Simulation summary

We ran r2SCAN+SOC on AuK₂Br₄ [No. 123] and found that its DOS within ~0.4 eV of E_F is 0.313 states/eV per atom.
When AlPTe₂Se₂ [No. 1] is calculated with WC (remark: doubtful: it relaxed to a cell whose proportions differ from the given one's by over 8%), the mean atomic volume is 28.8 Å³/atom.
We ran DFT-r2SCAN on the ScLaC (010) surface [No. 59] (18.3 Å film) and found that its work function φ is 2.66 eV.
When a neutral Te antisite on the Se site in PbK₂SeTe [No. 11] (40-atom cell, from the pure elements) is calculated with optB86b-vdW (remark: doubtful: it includes the strain energy of another functional's geometry), the defect formation energy is 0.48 eV.
Measurements on HgS (F-43m) find a volume of 25.05 Å³/atom (diffraction). We ran PET-OMAD-S (machine-learned potential) on HgS [P42/mnm] and found that its mean atomic volume is 26.6 Å³/atom.
When the TiSiGe (010) surface [No. 43] (8.6 Å film) is calculated with DFT (LDA), the DOS within ~0.2 eV of E_F is 0.761 states/eV per atom.
When a neutral In vacancy in InFe₄Ta [No. 216] (24-atom cell, from the pure elements) is calculated with MS-B86bl, the defect formation energy is 3.06 eV.
Experiment gives TiMgO3 (R-3) a band gap of 3.7 eV (geikielite). We ran DFT-HSE06 on ilmenite-type TiMgO₃ and found that its calculated widest band gap in the vicinity of the Fermi level is 5.327 eV and its calculated energy of the lowest unoccupied state relative to the highest occupied state is 5.327 eV.
We ran DFT (LDA) on a neutral Ag vacancy in AgAu₆Zr [No. 12] (32-atom cell) and found that its DOS within ~0.4 eV of E_F is 0.421 states/eV per atom.
When Ga₂In₂Se₃Te [No. 6] is calculated with r2SCAN+D3(BJ)-ATM, the hole conductivity effective mass (directional harmonic mean) is 0.238 m₀.
We ran DFT-PBEsol on a neutral native Hg interstitial in HgNa₂Br₄ [No. 65] (28-atom cell, from the pure elements) and found that its defect formation energy is 0.50 eV.
When I substituting for Te (site 2 of 4) in HfTiTe4 [P-3m1] (1 in 24) is calculated with HSE06+D3(BJ) (remark: doubtful: it includes the strain energy of another functional's geometry), the ΔE_sub is -0.22 eV.
We ran DFT-PBEsol on CuErSi [No. 194] (remark: doubtful) and found that its DOS within ~0.4 eV of E_F is 1.689 states/eV per atom.
We ran DFT-HSE06 on a neutral Pd vacancy (site 3 of 5) in MgPd14In [P4/mmm] (32-atom cell, from the pure elements) (remark: doubtful: it includes the strain energy of another functional's geometry) and found that its defect formation energy is 1.45 eV.
We ran DFT (LDA) on AgIr₂Mg₆ [No. 164] and found that its DOS within ~0.2 eV of E_F is 0.428 states/eV per atom.
We ran optB88-vdW on IrAl3 [P63/mmc] and found that its DOS within ~0.4 eV of E_F is 0.228 states/eV per atom.